trigonal La-Au compound La$_2$Au (space group P$\bar{3}$m1, no. 164), on the lattice of La2Ir
functional: HSE06 hybrid DFT
DOS within ~0.2 eV of E$_F$: 1.271 states/eV per atom

tetragonal Au1 Cs5 O2 S1 (space group P4/mmm, no. 123)
functional: DFT (PBEsol)
remark: doubtful
hole effective mass (harmonic mean over directions): 1.671 mₑ

orthorhombic VSi$_2$ (vanadium silicide) (space group Fddd, no. 70), -0.5% biaxial strain in the (100) plane
functional: SevenNet-l3i5 (machine-learned potential)
average volume per atom: 13 Å3/atom
observed: unstrained VSi2 (P6422): volume 12.82 Å³/atom (diffraction)

orthorhombic Ru-Cu-Al compound RuCuAl (space group Fmmm, no. 69)
functional: r2SCAN+rVV10
DOS within ~0.2 eV of E$_F$: 0.490 states/eV per atom

orthorhombic Ba$_2$WO$_5$ (barium tungsten oxide) (space group Pnma, no. 62), +3.6% uniaxial strain along [100], other dimensions held
functional: r2SCAN meta-GGA
theoretical bandgap energy: 3.3 eV
observed: unstrained Ba2WO5 (Pnma): band gap 3.9 eV (powder, UV-vis diffuse reflectance)

hexagonal V$_2$GaC (vanadium gallium carbide) (space group P6$_3$/mmc, no. 194), +1.5% biaxial strain in the (0001) plane
functional: r2SCAN meta-GGA
ε$_{zz}$ (z normal to the (0001) plane): -1.161 %

ScRhGa (space group P-6m2)
functional: HSE06 hybrid DFT
elastic constant C$_{13}$: 59.65 GPa
elastic constant C$_{33}$: 183.1 GPa
elastic constant C$_{44}$: 31.64 GPa
Hill-averaged Poisson ratio: 0.361
isotropic aggregate V$_P$: 5.077 km/s
aggregate shear-wave velocity V$_S$: 2.371 km/s

orthorhombic Mg$_6$HgO$_7$ (magnesium mercury oxide) (space group Immm, no. 71)
functional: r2SCAN meta-GGA
theoretical density: 5.362 g/cm3
mean nearest-neighbor separation: 2.087 Å
cell parameter a: 3.032 Å
unit-cell edge length b: 4.303 Å
lattice parameter c: 21.76 Å
mean distance d$_{avg}$ of the 6 nearest atoms from the Hg site: 2.340 Å

rhombohedral Ga$_3$AlO$_6$ (gallium aluminum oxide) (space group R$\bar{3}$, no. 148)
functional: r2SCAN+D3(BJ)
enthalpy of formation: -2.4 eV atom⁻¹

SnB2TiSe6 (space group R-3)
functional: HSE06 hybrid DFT
enthalpy of formation: -0.4 eV atom⁻¹

orthorhombic Br1 I1 Sr1 (space group Pnma, no. 62)
functional: r2SCAN meta-GGA
enthalpy of formation: -2.3 eV atom⁻¹

trigonal Au$_2$SnInSb (gold tin indium antimonide) (space group P3m1, no. 156)
functional: rVV10
DOS within ~0.2 eV of E$_F$: 0.456 states/eV per atom